Computed values

Crystal & Symmetry & Case & Method & Remark & Result & lab value \\
\hline
LaOs$_2$Ga$_2$C & P4/mmm & - & OFR2 & - & E$_f$ -0.35 eV per atom & - \\
Li$_2$ZnTi$_3$O$_8$ & P2$_1$3 & (001) plane strained biaxially by -1.6% & PBEsol & - & static dielectric constant ε$_0$ 28.6 & unstrained Li2ZnTi3O8 (alloy, P4332): static permittivity 25.6 (microwave dielectric measurement) \\
Ag$_2$TeBr$_6$ & R-3 & R-3-ordered, unlike-pair fraction 67% & HSE06+D3(BJ) & - & theoretical E$_{gap}$ 2.89 eV & - \\
CsNaBi$_2$Ti$_4$O$_{12}$ & Amm2 & - & HSE06 & - & E$_f$ -2.50 eV per atom & - \\
Na$_3$ScCl$_6$ & R3 & at the lattice parameters of Na$_3$LuCl$_6$ & HSE06 & - & theoretical minimum direct energy gap 5.795 eV & - \\
Rh$_5$CuGa$_4$ & P4/mmm & - & PBEsol & - & near-Fermi-level density of states (DOS, window half-width ≈ 0.2 eV) 0.345 states/eV per atom & - \\
Sc6InGaAl4N12 & Cm, monoclinic & - & PET-OMAD-S+D3(BJ) (machine-learned potential) & - & atomic volume 12.5 Å³/atom & - \\
Co$_2$TaSi$_2$ & I4/mmm & (100) plane strained biaxially by +2.4% & HSE06 & - & theoretical E$_{gap}$ 0.00 eV & - \\
FeCo2Pb & Fm-3m & on the lattice of FeCo2Ga & r2SCAN & - & θ$_D$^el 415.4 K & - \\
Ta$_2$B (ditantalum boride) & I4/mcm & - & HSE06 & - & near-Fermi-level density of states (DOS, window half-width ≈ 0.2 eV) 0.342 states/eV per atom & - \\
Mn3Co2 & C2/c & - & MEAM (force field) & without LO-TO splitting & highest phonon wavenumber at q = 0 (without LO–TO splitting) 253 1/cm & - \\
Tl$_2$CdPbS$_4$ & I-42m & - & PBEsol & - & elastic stiffness constant C$_{33}$ 83.73 GPa; elastic stiffness constant C$_{44}$ 9.96 GPa; ν (Hill average) 0.309; polycrystalline P-wave velocity 2.634 km s⁻¹; transverse elastic wave velocity in the polycrystal 1.385 km s⁻¹; θ$_D$^el 157.7 K & - \\
In$_2$AlNAs$_2$ & P-3m1 & - & RPA@r2SCAN & - & E$_f$ 0.05 eV per atom & - \\
CdBr$_2$ (cadmium dibromide) & - & 2D sheet, ΔL/L$_0$ = +2% along the in-plane direction orthogonal to a shortest lattice vector, other dimensions clamped & PBEsol & without LO-TO splitting & highest phonon wavenumber at q = 0 (without LO–TO splitting) 176 1/cm & - \\
Ag$_5$Pt$_5$Sn$_2$ & Pmmm & - & rSCAN & doubtful: it includes the strain energy of another functional's geometry & E$_f$ -0.11 eV per atom & - \\
Co$_4$Ni$_3$Cu & P2/m & - & PBEsol & - & near-Fermi-level density of states (DOS, window half-width ≈ 0.2 eV) 1.051 states/eV per atom; spin polarization near E$_F$ -70.88 %; maximum local spin moment 1.672 Bohr magnetons & - \\
Sr$_2$Pb$_3$O$_8$ & C2/m & - & HSE06 & - & E$_f$ -1.56 eV per atom & - \\
Fe6ZnGe & P4/mmm & - & r2SCAN+rVV10 & doubtful: it includes the strain energy of another functional's geometry & E$_f$ -0.05 eV per atom & - \\
ZrTe & P-6m2 & +3% uniaxial strain along [1-100] & v2-sregTM & - & Fermi velocity averaged over the Fermi surface 2.619 10⁵ m/s & - \\
CO2 & Pbcn & at 6 GPa & PBEsol+D3(BJ) & - & conduction-band effective mass 0.86 m_0 & - \\
CoPd$_4$Zn & P4/mmm & - & PBEsol & without LO-TO splitting & highest phonon wavenumber at q = 0 (without LO–TO splitting) 236 1/cm & - \\
Pd$_2$CuSn & P4/mmm & under 4 GPa pressure & r2SCAN+SOC & - & near-Fermi-level density of states (DOS, window half-width ≈ 0.2 eV) 0.375 states/eV per atom; Fermi velocity averaged over the Fermi surface 7.253 10⁵ m/s & - \\
C$_4$H$_4$N$_8$O$_2$ & P2$_1$/c & under 3 GPa pressure & rVV10 & - & theoretical minimum direct energy gap 2.049 eV & - \\
Cs$_2$PdZnBr$_6$ & I4/mmm & - & HSE06 & - & ρ$_{calc}$ 4.400 g/cm^3; avg. NN distance r$_{NN}$ 2.700 Å; a 7.795 Å; cell length c 11.39 Å; average Zn-site bond length (2 nearest neighbors) 2.284 Å & - \\
AgInGa$_5$ & P4/mmm & (110) plane strained biaxially by +2.4% & r2SCAN+SOC & doubtful & energy relative to the unstrained structure -1.194 meV/atom & - \\
CoNi$_7$Si$_2$Ge$_2$ & Pm & (010) plane strained biaxially by +1% & r2SCAN & - & longest center-to-vertex distance in the Ge coordination polyhedron 2.829 Å; lattice strain perpendicular to the (010) planes -1.027 % & - \\
ZrRhGa & P63/mmc & - & vdW-DF-cx & - & near-Fermi-level density of states (DOS, window half-width ≈ 0.2 eV) 0.561 states/eV per atom; relative total energy (P-62m phase taken as zero) 52.72 meV/atom & - \\
LiFeCrF6 & C2/c & - & PBE+U & - & E$_f$ -2.95 eV per atom & - \\
GeSc$_4$Se$_7$ & P-3m1 & +0.75% strain applied along the [11-20] axis & rev-vdW-DF2 & - & theoretical E$_{gap}$ 0.91 eV & - \\
SrWO$_4$ (strontium tungsten oxide) & P2/c & uniaxially strained by +3% along [001], zero transverse strain & MACE-MPA-0+D3(BJ) (machine-learned potential) & - & energy relative to the unstrained structure 7.030 meV/atom; longitudinal stress in uniaxial tension (+) or compression (−) 5.126 GPa & - \\
NiCu6 & R-3 & - & HSE06 & - & atomic volume 11.7 Å³/atom & - \\
Ag$_2$AlFeCl$_6$I$_2$ & P1 & moments aligned ferromagnetically & B1WC & - & theoretical E$_{gap}$ 2.24 eV & - \\